With HSE06, we obtain for CV2 [P-3m1] (uniaxial [0001] strain of -1.2%) a calculated energy gap of 0.00 eV. As measured, unstrained VC0.5 (alloy, orthorhombic, Pbcn) has a band gap of 0 eV (a metal, no gap).

With HSE06, we obtain for TaCo2 [Fd-3m] (-4.5% uniaxial strain along [111], other dimensions held) a calculated energy gap of 0.00 eV.

With HSE06, we obtain for Nb11W [Immm] (at 5 GPa) a calculated energy gap of 0.00 eV.

Calculations on Ti4CdSiC2 [P-6m2] (on the lattice of Ti4InSiC2) with r2SCAN yield a calculated energy gap of 0.00 eV.

With OFR2, we obtain for Mn2FeSi [F-43m] (remark: doubtful) a calculated energy gap of 0.00 eV.

With PBEsol, we obtain for V2Se3 [R-3c] (remark: not the ground state; doubtful) a calculated energy gap of 0.00 eV.

Calculations on PbHg2BeTe4 [R3m] with Hartree-Fock yield a calculated energy gap of 5.58 eV.

With mBEEF, we obtain for Hf3GeO [Cmcm] (uniaxial [100] strain of +1.2%) a calculated energy gap of 0.00 eV.

Calculations on C15 UAl2 (uniaxial [001] strain of +2.4%) with HSE06 yield a calculated energy gap of 0.00 eV. When unstrained UAl2 (Fd-3m) is measured, the band gap is 0 eV (a metal, no gap).

Calculations on Y3RuZn3Ge2 [P-62m] with optB86b-vdW yield a calculated energy gap of 0.00 eV.

With HSE06, we obtain for NiAs-type BaO (fixed RaO cell) a calculated energy gap of 3.75 eV. Experiment gives unstrained BaO (Fm-3m) a band gap of 4.2 eV (single crystal).

Calculations on C6Cl4O2 [P21/c] (-0.75% biaxial strain in the (001) plane) with GAM yield a calculated energy gap of 1.50 eV.

Calculations on TiPt3Ag2 [Cmmm] with HISS+SOC yield a calculated energy gap of 0.00 eV.

With HSE06, we obtain for LiRhSe2 [P-3m1] (at 16 GPa) a calculated energy gap of 0.63 eV.

Calculations on ZnSe [P63/mmc] with r2SCAN yield a calculated energy gap of 0.00 eV. Experiment gives ZnSe (zincblende, F-43m) a band gap of 2.7 eV (298 K).

With HSE06+D3, we obtain for C10H4Cl2N2S [P-1] (at 1.5 GPa) a calculated energy gap of 2.17 eV.

Calculations on Mn2STe [I-42d] with PBEsol+DMFT (remark: not the ground state) yield a calculated energy gap of 2.40 eV.

Calculations on CoNi2Pd [P4/mmm] with TASK yield a calculated energy gap of 0.00 eV.

Calculations on RbFeO6I [P312] (at 5 GPa) with rMGGAC yield a calculated energy gap of 1.11 eV.

Calculations on ZrTi3Si3Ge [Pm] (sheared by +3.6% between the [100] and [010] axes) with LAK yield a calculated energy gap of 0.00 eV.

Calculations on Zr2Ir2InAl [P-6m2] with HSE06 yield a calculated energy gap of 0.00 eV.

With PBEsol, we obtain for Cd3Zn5S6Te2 [P3m1] ((0001) in-plane biaxial strain of -0.8%) a calculated energy gap of 0.19 eV.

Calculations on Ta2W3N5 [Amm2] with MGGAC yield a calculated energy gap of 0.00 eV.

With WC, we obtain for NiAs-type AlP a calculated energy gap of 0.00 eV. In the lab, AlP (F-43m) shows a band gap of 2.45 eV (300 K, indirect absorption edge).